## I6Li2Se (C2/m)
r2SCAN+rVV10 results
static relative permittivity: 25.9

## Ba2Bi2CsK (P-3m1)
a learned potential, Reuss's bound at 300 K, on a structure that the potential relaxed and DFT didn't results
Reuss-averaged bulk modulus B_R at 300 K (ML potential): 20.4 GPa

## Ba2Mg2Hg (I4/mmm)
r2SCAN meta-GGA results
net magnetization: 0.00 μB/atom

## RbBr2Cl (Pmc21)
an independent-particle absorption spectrum (r2SCAN+rVV10, shifted to HSE06's gap) results
birefringence at a wavelength of 589 nm: 1.023
real refractive index (589 nm): 2.27
calculated absorption onset offset E_onset − E_g: 0.22 eV

## K12S12SiTi2 (P-42_1c)
DFT-LDA results
net magnetization: 0.00 μB/atom

## CsKLiGaF6 (F-43m)
r2SCAN meta-GGA results
calculated band-gap energy: 7.05 eV

## CaPd2Zn3 (P6/mmm)
r2SCAN meta-GGA results
net magnetization: 0.00 μB/atom

## greenockite (cadmium sulfide)
HSE06 hybrid DFT results
calculated band-gap energy: 2.20 eV
lab value: band gap = 2.42 eV

## Cd2O7Si2Zn (P-42_1m)
r2SCAN meta-GGA results
conduction-band density of states effective mass: 0.35 m₀
m*_e along the lightest axis: 0.35 m₀
maximum directional electron effective mass: 0.37 m₀
interband spacing to the next-higher band at the electron band edge: 3.08 eV
hole density-of-states effective mass: 14.05 m₀
hole effective mass in the lightest direction: 3.90 m₀

## Au2Ba3Ca2Te2 (R-3m), wavelength: 633, thickness: 10
PBEsol, from the optical spectrum results
Drude plasma energy ħω_p: 1.46 eV

## LaMgO(BO3) (P21/c)
r2SCAN meta-GGA results
mass density: 4.44 g/cm^3
cohesive energy: 6.46 eV/atom

## H2Sr2Tl2Yb (I4/mmm)
DFT (PBEsol) results
ρ(300 K): 25.0 μΩ-cm

## LiMg2Pt3Sb3 (Imm2)
r2SCAN meta-GGA results
mass density: 9.13 g/cm^3
cohesive energy: 4.04 eV/atom
electronic density of states at the Fermi level N(E_F): 0.41 per eV per atom

## BiNaTe2 (R-3m)
HSE06 hybrid DFT results
net magnetization: 0.00 μB/atom

## AsLaTeZn (R3m)
r2SCAN+rVV10 results
remark: without LO-TO splitting
highest-frequency Γ mode without LO–TO splitting: 218 1/cm

## Rh5CdZnIn37 (P4), wavelength: 633, thickness: 10
r2SCAN, from the optical spectrum results
Drude plasma energy ħω_p: 3.01 eV